{"compound": "Hf3ZrO8", "space_group": "P-4m2", "method": "revPBE", "computed minimum direct band gap [eV]": 4.390}
{"compound": "ordered Ge0.125Si0.875", "space_group": "P-43m", "system": "-1.5% isotropic strain within the (001) plane", "method": "DFT-PBEsol", "strain-induced change in total energy [meV per atom]": 4.813, "average in-plane stress (tensile positive) [GPa]": -2.583}
{"compound": "TaCo6Ge6", "space_group": "P6/mmm", "system": "+1% uniaxial strain along [1-100]", "method": "DFT-PBE", "unit-cell parameter a [Å]": 5.055, "c lattice constant [Å]": 7.736, "ρ [g/cm3]": 9.470, "mean nearest-neighbour distance [Å]": 2.449, "minimum distance from Ta to its nearest neighbors [Å]": 2.593, "distance from tantalum to the furthest atom in its first coordination sphere [Å]": 3.177}
{"compound": "TiHfCN", "space_group": "P4/mmm", "method": "DFT-PBEsol", "formation energy [eV atom⁻¹]": -1.41}
{"compound": "Ba3Sn2As4", "space_group": "P21/c", "method": "DFT (LDA)", "unit-cell parameter a [Å]": 7.965, "b-axis lattice constant [Å]": 19.57, "c lattice constant [Å]": 7.864, "ρ [g/cm3]": 5.551, "mean nearest-neighbour distance [Å]": 2.822, "lattice angle β of the conventional cell [degrees]": 112.1, "measured": "a = 8.066, b = 19.861, c = 7.931 Å (X-ray diffraction, on the paper's own axes)"}
{"compound": "HfPI", "space_group": "P3m1", "method": "PBE+D3(BJ)", "remark": "doubtful", "hole effective mass (harmonic mean over directions) [m₀]": 1.031}
{"compound": "SrZn2Ge2", "space_group": "I4/mmm", "system": "pressure: 1 GPa", "method": "DFT (LDA)", "DOS within ~0.2 eV of E_F [states/eV per atom]": 0.232}
{"compound": "NdFe4As12 skutterudite", "method": "DFT-PBE", "formation energy [eV atom⁻¹]": -0.38}
{"compound": "LuAl3O6", "space_group": "R3", "method": "MACE-MPA-0 (machine-learned potential)", "bulk modulus B_0 [GPa]": 192}
{"compound": "Al3NPAs", "space_group": "P3m1", "system": "+1% biaxial strain in the (0001) plane", "method": "MACE-MPA-0 (machine-learned potential)", "volume per atom [Å^3/atom]": 18.0}
{"compound": "TiNbN2", "space_group": "P4/mmm", "method": "PET-OMAD-S (machine-learned potential)", "volume per atom [Å^3/atom]": 10.0}
{"compound": "Ga5AlSb6", "space_group": "P3m1", "system": "pressure: 4.5 GPa", "method": "r²SCAN+rVV10", "electron band mass [m₀]": 0.11}
{"compound": "ordered Al0.5Ga0.5P", "space_group": "P-4m2", "method": "DFT-PBE", "volume per atom [Å^3/atom]": 20.9}
{"compound": "PbBi2TiO6", "space_group": "R3", "system": "+2% biaxial strain in the (0001) plane, other dimensions held", "method": "DFT-PBEsol", "mean nearest-neighbour distance [Å]": 2.111, "minimum distance from O to its nearest neighbors [Å]": 1.897, "distance from oxygen to the furthest atom in its first coordination sphere [Å]": 2.676}
{"compound": "BaSr2Nb3O9", "space_group": "P4/mmm", "method": "SevenNet-0 (machine-learned potential)", "second-order elastic constant C44 [GPa]": 51.94, "VRH Poisson's ratio": 0.320, "longitudinal acoustic velocity (polycrystalline average) [km s⁻¹]": 6.699, "shear sound speed (polycrystalline) [km s⁻¹]": 3.444, "Debye characteristic temperature from elastic data [K]": 477.7}
{"compound": "FeCoPtNi", "space_group": "P2/m", "method": "DFT-PBEsol", "volume per atom [Å^3/atom]": 12.1}
{"compound": "ordered PdNiGe0.5Si1.5", "space_group": "Pm", "system": "(001) in-plane biaxial strain of +3%, no out-of-plane cell relaxation", "method": "DFT-PBEsol", "mean nearest-neighbour distance [Å]": 2.384, "minimum distance from Pd to its nearest neighbors [Å]": 2.359, "distance from palladium to the furthest atom in its first coordination sphere [Å]": 2.930}
{"compound": "Al3GaN4", "space_group": "P3m1", "system": "at 1.5 GPa", "method": "HSE06@PBE", "computed energy band gap [eV]": 4.52, "measured": "Al0.75Ga0.25N (alloy, wurtzite, P63mc): band gap = 5.25 eV (film, 300 K, deep-UV photoluminescence)"}
{"compound": "TiMoN2O2", "space_group": "C2/m", "system": "+1% isotropic strain within the (010) plane", "method": "DFT-PBEsol", "distance from oxygen to the furthest atom in its first coordination sphere [Å]": 1.941, "ε_⊥ (normal to the (010) plane) [%]": -0.619}
{"compound": "SnSi5", "space_group": "Imm2", "system": "-3% biaxial strain in the (001) plane", "method": "DFT-PBEsol", "unit-cell parameter a [Å]": 3.846, "b-axis lattice constant [Å]": 11.54, "c lattice constant [Å]": 5.768, "ρ [g/cm3]": 3.364, "mean nearest-neighbour distance [Å]": 2.359, "minimum distance from Sn to its nearest neighbors [Å]": 2.533}
{"compound": "Cs5RbCl6", "space_group": "P2/m", "method": "PET-MAD-S 1.6 (machine-learned potential)", "remark": "without LO-TO splitting", "highest-frequency Γ mode without LO–TO splitting [cm⁻¹]": 165}
{"compound": "diamond-cubic Ge", "space_group": "Fd-3m", "method": "DFT-r2SCAN", "computed minimum direct band gap [eV]": 0.369}
{"compound": "TaMoN2", "space_group": "P-3m1", "method": "DFT-PBE", "DOS within ~0.2 eV of E_F [states/eV per atom]": 0.406, "average v_F [10⁵ m/s]": 6.070}
{"compound": "rock-salt LiF", "system": "pressure: 2.5 GPa", "method": "GW (G0W0 from PBE)", "computed energy band gap [eV]": 14.05, "measured": "LiF (Fm-3m) at ambient pressure: band gap = 13.6 eV (direct)"}